DFT results

ZrTcSb in Pnma by r2SCAN => formation energy -0.5 eV/atom
KGaH4 in I41/amd by r2SCAN+rVV10 => atomic volume 14 Å³/atom; vs experimental value: KGaH4 (Pnma): volume = 15.26 Å³/atom (diffraction)
Pb2Bi2Se5 in P-3m1 by r2SCAN+rVV10 => density 7.82 g/cm³, energy above the lowest-energy combination of other phases 3 meV per atom, atomization energy per atom 3.29 eV/atom
Ga4Ge3O12 in C2/m by HSE06 => computed VBM–CBM gap 3.9 eV